[DFT (r2SCAN)] IrBaS2 in Cmcm: unit cell dimension a = 6.669 Å, unit cell dimension b = 10.84 Å, unit-cell edge length c = 5.512 Å, mass per unit volume = 6.566 g/cm³, mean nearest-neighbour distance = 2.543 Å, average nearest-neighbor distance around Ir (CN = 4) = 2.340 Å
[mBEEF] Cu3Pd4Mn in P4/mmm (remark: doubtful: it includes the strain energy of another functional's geometry): enthalpy of formation = -0.3 eV/atom
[r2SCAN+D3(BJ)] SnNi2Te2, two-dimensional crystal, bilayer, 180° twist, Te on top of Sn: E_vac − EF = 5.0 eV
[hybrid DFT (HSE06)] MnAsTe2 in R-3m, 1 + 1 superlattice: calculated Eg = 0.0 eV
[DFT (PBEsol)] AuAgRb2C4 in P-4m2, 2:2 superlattice: enthalpy of formation = 0.4 eV/atom
[SCAN+rVV10] Mo2MnMgO8 in P2, 1:1 superlattice: net magnetic moment μ = 0.4 Bohr magnetons per atom
[DFT (PBEsol)] GaScN2 in Pmc2_1: median ħω of optical transitions = 5.928 eV
[AM05] Ga4Pt4YLa in P4mm, 1:1 superlattice: density of states within about 0.4 eV of the Fermi energy = 0.578 states/eV per atom
[DFT (PBEsol)] Nb6GeSb in Pm-3, 1 + 1 superlattice: bulk modulus B = 187 GPa
[DFT (LDA)] NbTaCSe2, two-dimensional crystal (remark: doubtful): density of states within about 0.2 eV of the Fermi energy = 0.236 states/eV per atom
[DFT (r2SCAN)] RuPdBaSiGe in C222, 2:2 superlattice: reflectance at 589 nm = 43.75 %, real refractive index (589 nm) = 2.784, extinction coefficient k at 589 nm = 2.340, real refractive index (193 nm) = 1.736, extinction coefficient k at 193 nm = 1.524
[rMS-RPBEl] IrCoLiSi in F-43m, 1:1 superlattice: average volume per atom = 11 Å^3/atom
[DFT (r2SCAN)] ScInTeSe in Pm, 1 + 1 superlattice: average volume per atom = 27 Å^3/atom
[hybrid DFT (HSE06)] NaAgCdSeS in P3m1, 2 + 2 superlattice: calculated Eg = 0.7 eV
[MACE-MPA-0 (machine-learned potential)] AuSrAs in P6_3/mmc: average volume per atom = 25 Å^3/atom
[hybrid DFT (HSE06)] CrSCl, sheet, two layers, parallel, Cl over Cr: net magnetic moment μ = 1.0 Bohr magnetons per atom
[vdW-DF-cx] Co2Ir3Zn3 in Pmmm, 1:1 superlattice: calculated Eg = 0.0 eV
[MACE-MPA-0 (machine-learned potential)] AlNaTe2 in P-3m1: bulk modulus B = 32 GPa
[optPBE-vdW] Hg2Ge2SeS in Pmm2, 1:1 superlattice (remark: doubtful: it relaxed to a cell whose proportions differ from the given one's by over 8%): average volume per atom = 28 Å^3/atom
[PBEsol+DMFT] AlNiTcTi in F-43m: largest long-lived d-shell local moment in the paramagnetic state = 0.028 Bohr magnetons, largest instantaneous d-shell magnetic moment = 1.582 Bohr magnetons
[DFT (r2SCAN)] SrAuBi in P63mc: enthalpy of formation = -0.9 eV/atom
[DFT (PBEsol)] FeB-type titanium monoboride: average volume per atom = 10 Å^3/atom; vs experimental value: volume = 10.67 Å³/atom (diffraction)
[PET-MAD-S 1.6 (machine-learned potential)] Hf2Au2InGa in R3m, 1 + 1 superlattice: isotropic shear modulus μ (Hill approximation) = 35.86 GPa, polycrystalline Young's modulus (Hill) = 98.22 GPa, Hill-averaged Poisson ratio = 0.369, longitudinal sound speed in the polycrystalline material = 3.756 km s⁻¹, transverse acoustic velocity vT in polycrystalline form = 1.709 km s⁻¹, Debye temperature (elastic) = 207.6 K
[PET-OMat-S (machine-learned potential)] AlInNSb in P-4m2: enthalpy of formation = -0.1 eV/atom
[TPSS] TiPd2Al in P63/mmc (remark: doubtful: it includes the strain energy of another functional's geometry): enthalpy of formation = -0.6 eV/atom
[MS-PBEl] Co2WRu in Pmm2, 1:1 superlattice (remark: doubtful: it includes the strain energy of another functional's geometry): enthalpy of formation = 0.0 eV/atom
[DFT (PBEsol)] ZnMgSi in Pmmn, 2:2 superlattice: average nearest-neighbor distance around Zn (CN = 4) = 2.571 Å
[DFT (PBEsol)] Cu2GeSTe2 in Imm2: enthalpy of formation = -0.1 eV/atom
[DFT (r2SCAN)] SnAsSe3, two-dimensional crystal, bilayer, parallel stacking, Se over Se: calculated Eg = 0.0 eV
[SevenNet-0 (machine-learned potential)] GaNi2Ba in R-3m: bulk modulus B = 52 GPa
[DFT (r2SCAN)] Y2N in P6_3mc: density of states within about 0.4 eV of the Fermi energy = 0.776 states/eV per atom
[DFT (PBEsol)] Cu2NbTi3 in P4/mmm: calculated Eg = 0.0 eV